Calculated properties

monoclinic C$_4$H$_{10}$Se (P2$_1$), at 2 GPa by r2SCAN+D3(BJ) -> mean atomic volume 8 Å3/atom
orthorhombic Ge$_2$Si$_{11}$C (Imm2) by MACE-MPA-0 (machine-learned potential) -> mean atomic volume 19 Å3/atom
orthorhombic Pd$_4$Pt$_2$Cu$_2$Co (Imm2) by PET-OMat-S (machine-learned potential) -> mean atomic volume 14 Å3/atom
orthorhombic TiBaAs$_2$ (Cmcm) by r²SCAN -> mean atomic volume 27 Å3/atom
cubic Ar (Fm$\bar{3}$m), at 4.5 GPa by r2SCAN+D3(BJ) -> mean atomic volume 25 Å3/atom
monoclinic Ge$_6$Si$_5$C$_3$ (Cm) by PET-OMAD-S (machine-learned potential) -> mean atomic volume 16 Å3/atom
rhombohedral Ni$_3$Co$_3$W$_2$ (R32), +2.25% biaxial strain in the (0001) plane by PBEsol -> mean atomic volume 12 Å3/atom
tetragonal Cd$_5$TiSc$_4$ (P4/mmm), -1% biaxial strain in the (110) plane by r²SCAN (remark: doubtful) -> mean atomic volume 21 Å3/atom
monoclinic SnHf$_2$Se$_6$ (C2/m) by rev-vdW-DF2 -> mean atomic volume 26 Å3/atom
monoclinic HfMgLaAs$_3$ (P2$_1$/m) by PET-MAD-S 1.6 (machine-learned potential) -> mean atomic volume 24 Å3/atom
orthorhombic CdCu$_2$SiS$_4$ (Ama2) by PBEsol -> mean atomic volume 19 Å3/atom; vs experimental value: CdCu2SiS4 (Pmn21): volume 19.24 Å³/atom (diffraction)
orthorhombic MoWSe$_4$ (Cmm2) by r2SCAN+rVV10 -> mean atomic volume 21 Å3/atom
rhombohedral C$_4$Cl$_3$CoO$_4$Pb (R3) by vdW-DF-C09 -> mean atomic volume 18 Å3/atom
hexagonal Ni2In (P63/mmc) by r²SCAN -> mean atomic volume 14 Å3/atom; vs experimental value: volume 13.56 Å³/atom (diffraction)
tetragonal Zn$_2$CuCaSe$_4$ (I$\bar{4}$2m), +1.2% uniaxial strain along [110] by PET-MAD-S 1.6 (machine-learned potential) -> mean atomic volume 25 Å3/atom
orthorhombic RhV (Cmmm), -2% biaxial strain in the (001) plane by PET-OMat-S (machine-learned potential) -> mean atomic volume 13 Å3/atom; vs experimental value: unstrained RhV (P4/mmm): volume 13.58 Å³/atom (diffraction)
triclinic PbSnCd$_2$PAs$_3$ (P1), +1% biaxial strain in the (001) plane by r²SCAN -> mean atomic volume 29 Å3/atom
tetragonal Mg$_2$Pb$_2$SSe$_3$ (P4mm), at 3 GPa by HSE06 -> mean atomic volume 23 Å3/atom
monoclinic MoTi$_2$Zr$_2$C$_4$ (Cm) by PBEsol -> mean atomic volume 12 Å3/atom
cubic Ni$_{20}$Mg$_3$B$_6$ (Fm$\bar{3}$m) by PBE -> mean atomic volume 10 Å3/atom; vs experimental value: volume 10.18 Å³/atom (diffraction)
monoclinic AuFeSb$_4$ (P2/m), -1.5% biaxial strain in the (001) plane by WC -> mean atomic volume 22 Å3/atom
orthorhombic AlWO$_4$ (Pmmm) by PBEsol -> mean atomic volume 10 Å3/atom; vs experimental value: AlWO4 (C2/m): volume 9.78 Å³/atom (diffraction)
tetragonal MoTi$_2$Ge$_2$ (P4/mbm) by rMS-RPBEl -> mean atomic volume 16 Å3/atom
Sr2RuAlO6 (Fm-3m), +1% biaxial strain in the (001) plane by BEEF-vdW (remark: not the ground state) -> mean atomic volume 12 Å3/atom